DFT-PBEsol predicts that Li6CoBi2 [P-62m] has a spin polarisation near the Fermi level of -49.62 % and a maximum atom-resolved spin moment of 1.333 μ_B.

DFT-PBEsol gives CoPt2Fe [I-4m2] a volume of 13 A^3/atom.

DFT-PBEsol gives a sheet of W2S3Se (+1% uniaxial strain in its plane, at right angles to a shortest lattice vector, other dimensions held) a strain energy of 1.183 meV per atom and a uniaxial stress (tension positive) of 1.430 N/m.

DFT-PBEsol gives AlTaO4 [Cmc2_1] (on the lattice of ScTaO4) a computed smallest direct gap of 3.494 eV.

PBE+D3 gives Cd2SSe [R-3m] (-1.6% biaxial strain in the (0001) plane) (remark: doubtful: the average over energy may be far from the value at the Fermi level itself, and can even change the other way) an electronic density of states near the Fermi level (within about 0.2 eV) of 0.113 states/eV per atom.

DFT (LDA) gives ScGe2SbTe5 [P3m1] (-3% biaxial strain in the (0001) plane, other dimensions held) (remark: doubtful: the gap is so narrow that the bands may be crossed or inverted) a computed energy band gap of 0.1 eV.

DFT-PBE gives GeSi2N4 [P2_1/m] (+3% shear strain between [010] and [100]) a computed smallest direct gap of 3.611 eV.

rVV10 gives ordered InCl0.5I0.5 [Amm2] a ρ of 4.726 g/cm3, a mean NN distance of 3.046 angstrom, a length of lattice vector a of 4.730 angstrom, a cell length b of 4.696 angstrom, a cell parameter along the c axis of 12.40 angstrom and an average first-shell bond length around the In site of 3.442 angstrom.

MACE-MPA-0 (machine-learned potential) gives GdFe4Al8 [I4/mmm] (-1.6% biaxial strain in the (001) plane) a volume of 14 A^3/atom.

SevenNet-0 (machine-learned potential) gives Ti3Co3Ge2Si [P-6] (+2% biaxial strain in the (0001) plane) a volume of 14 A^3/atom.

DFT-PBE predicts that ordered Sn0.5Si0.5O2 [F-43m] has a Voigt–Reuss–Hill shear modulus of 22.26 GPa, a Hill Young's modulus EH of 62.34 GPa, an elastic stiffness coefficient c11 of 118.8 GPa, an elastic stiffness coefficient c12 of 96.68 GPa and an elastic stiffness coefficient c44 of 35.46 GPa.

DFT-PBE gives NiPtGeSi [Pm] a formation enthalpy of -0.5 eV atom⁻¹.

DFT-PBE predicts that Mn3Co3Pt2 [P4mm] (+2.4% uniaxial strain along [110]) (remark: not the ground state) has an electronic density of states near the Fermi level (within about 0.2 eV) of 0.973 states/eV per atom, a spin polarisation near the Fermi level of -38.47 %, a maximum atom-resolved spin moment of 3.501 μ_B, a strain energy of 3.951 meV per atom and an axial stress under uniaxial loading (tensile positive) of 3.201 GPa.

DFT (r2SCAN) gives Mn3GaN [Pm-3m] (spins ferromagnetic) a net spin moment of 1.6 μ_B/atom.

MACE-MPA-0 (machine-learned potential) predicts that LaYSc2O6 [P-3m1] has a K0 of 142 GPa.

SCAN predicts that HfSiC2 [P63mc] has an effective mass of electrons of 0.52 m₀.

DFT (LDA) gives Zr6TiN7 [R-3m] (+0.5% biaxial strain in the (0001) plane) an electronic density of states near the Fermi level (within about 0.4 eV) of 0.337 states/eV per atom, a strain energy of 0.808 meV per atom and an avg. in-plane stress (+ = tension) of 2.366 GPa.

DFT (LDA) gives EuGe2-type CaSi2 [P-3m1] (-2.25% biaxial strain in the (11-20) plane, other dimensions held) (remark: doubtful) a strain energy of 10.49 meV per atom.

PBE+D3(BJ) predicts that ordered InSe0.5S0.5 [P3m1] (at 3 GPa) has a length of lattice vector a of 3.879 angstrom, a cell parameter along the c axis of 15.69 angstrom, a ρ of 5.532 g/cm3, a mean NN distance of 2.567 angstrom, a minimum first-shell coordination distance d_min of S of 2.519 angstrom and a longest S bond length in the first coordination shell of 2.520 angstrom.

rev-vdW-DF2 gives MnPS3 [C2/m] (+1% biaxial strain in the (001) plane) a maximum atom-resolved spin moment of 4.174 μ_B, a strain energy of 1.451 meV per atom and an avg. in-plane stress (+ = tension) of 1.273 GPa. In the lab, unstrained MnPS3 (C2/m) shows an ordered moment of 4.43 μB (for Mn, by neutron diffraction).

rev-vdW-DF2 predicts that ZnSnO2 [P4mm] has a computed energy band gap of 1.3 eV.

DFT (r2SCAN) gives PbCaHfZrO6 [F-43m] (remark: doubtful) a hole effective mass mh* harmonically averaged over directions of 1.505 m₀.

DFT (r2SCAN) predicts that Sr2HfRuO6 [I4/m] has an electronic density of states near the Fermi level (within about 0.2 eV) of 0.265 states/eV per atom, a spin polarisation near the Fermi level of -100 % and a maximum atom-resolved spin moment of 1.448 μ_B.

GFN1-xTB (tight binding) gives 21R-SiC an effective mass of electrons of 0.57 m₀. When SiC (α, P63mc) is measured, the electron mass is 0.62 m_e (weighted average over directions).